Simulation summary

* Rb2KTa3O9 in P3m1, No. 156: GGA-PBEsol (remark: doubtful) directionally averaged hole effective mass (harmonic mean) 1.438 mₑ
* ordered BeGeP0.5As1.5 in C2, No. 5: GAM average electron effective mass 0.35 mₑ
* CuNiIrS4 in Imma, No. 74: HSEsol electronic DOS in a window of about ±0.4 eV centered on the Fermi energy 0.227 states/eV per atom
* (11-20) UHg2 surface in P6/mmm, No. 191, 12.7 Å film: HSE06 (remark: doubtful: it includes the strain energy of another functional's geometry) surface formation energy 0.83 J/m²
* Ta2PtAl3 in P6_3/mmc, No. 194: EAM (force field) (remark: doubtful: it relaxed to a cell whose proportions differ from the given one's by over 8%) Hill shear modulus 27.72 GPa, Hill Young's modulus E_H 77.80 GPa, elastic constant C11 174.0 GPa, elastic constant C12 113.4 GPa, elastic constant C13 110.5 GPa, elastic constant C33 190.5 GPa
* URuGa in P31m: GGA-PBEsol electronic DOS in a window of about ±0.4 eV centered on the Fermi energy 1.726 states/eV per atom, near-E_F spin polarization 41.01 %, largest local spin magnetic moment μ_spin 1.282 μ_B
* Zr5Te4 in I4/m, Cl substituting for Te, 1 in 12: r²SCAN lattice parameter a 10.84 Å, c 3.837 Å, doped-site bond distance d_avg, averaged over the 6 nearest neighbours 2.826 Å, change in average atomic volume -1.598 %
* (101) Ta3Al2 surface in P4/mbm, No. 127, 10.8 Å film: r2SCAN+SOC WF 3.89 eV
* Al7GeC4O4 in C2/m, No. 12, far pair: WC calculated largest gap near E_F 0.817 eV, calculated E_gap (HOMO-LUMO) 0.817 eV
* (100) CaC2-type BaO2 surface, 9.4 Å film: HSE06 calculated bandgap energy 2.70 eV
* Ag7Al in Fm-3m, No. 225, silicon on the aluminum site, 1 in 4: r²SCAN (remark: doubtful) substitution energy 1.03 eV
* Na2CrO4 in I-42m, (100) surface, 13.8 Å film: PET-OMat-S (machine-learned potential) surface formation energy 0.28 J/m²
* rhombohedral double perovskite Ba2BiTaO6, rhodium on the tantalum site, 1 in 4: DD-r2SCANH calculated largest gap near E_F 0.951 eV, calculated E_gap (HOMO-LUMO) 0.791 eV, total spin moment per cell 2 μ_B, largest local spin magnetic moment μ_spin 1.213 μ_B [lab value: Ba2BiTaO6 (R-3): band gap 3.2 eV (film, 40 nm, optical absorption)]
* (100) Cu3In surface in I4/mmm, No. 139, 7.6 Å film: BEEF-vdW WF 4.49 eV
* 1T-VSe2: r2SCAN+D3(BJ) electronic DOS in a window of about ±0.4 eV centered on the Fermi energy 0.581 states/eV per atom, near-E_F spin polarization 78.18 %, largest local spin magnetic moment μ_spin 1.232 μ_B
* ZnN6 in P1, No. 1, nickel on the zinc site, 1 in 4: HSE06 calculated largest gap near E_F 3.634 eV, calculated E_gap (HOMO-LUMO) 3.634 eV, total spin moment per cell 2 μ_B, largest local spin magnetic moment μ_spin 1.673 μ_B
* CoAg in P3m1, No. 156, copper on the silver site (site 1 of 2), 1 in 18: r²SCAN substitution energy -0.19 eV
* Sc4CrCuC4 in Cm, No. 8: MACE-MPA-0 (machine-learned potential) heat of formation -0.37 eV atom⁻¹
* Y5C in R-3m, No. 166, neutral carbon vacancy defect, 24-atom cell, Y-rich: GGA-PBEsol E_form 0.30 eV
* LaSnSe in P4/nmm: HSE06 calculated bandgap energy 0.00 eV
* Pt3Ni4Ge4 in P3m1, No. 156, palladium on the platinum site (14-fold site), 1 in 9: GGA-PBEsol electronic DOS in a window of about ±0.4 eV centered on the Fermi energy 0.487 states/eV per atom
* Sr2PdAg in P4/mmm, No. 123: GGA-PBEsol electronic DOS in a window of about ±0.4 eV centered on the Fermi energy 0.480 states/eV per atom
* Ag2HgI4 in P-42m, No. 111, cadmium on the mercury site, 25% Cd: HSE06 calculated largest gap near E_F 2.291 eV, calculated E_gap (HOMO-LUMO) 2.291 eV [lab value: Ag2HgI4 (I-4): band gap 2.45 eV (nanostructure, diffuse reflectance)]
* MgSnIn4S8 in R3m, No. 160, neutral sulfur vacancy defect (next to 2 In, 1 Mg and 1 Sn), 28-atom cell: OFR2 (remark: doubtful: the average over energy may be far from the value at the Fermi level itself, and can even change the other way) electronic DOS in a window of about ±0.4 eV centered on the Fermi energy 0.048 states/eV per atom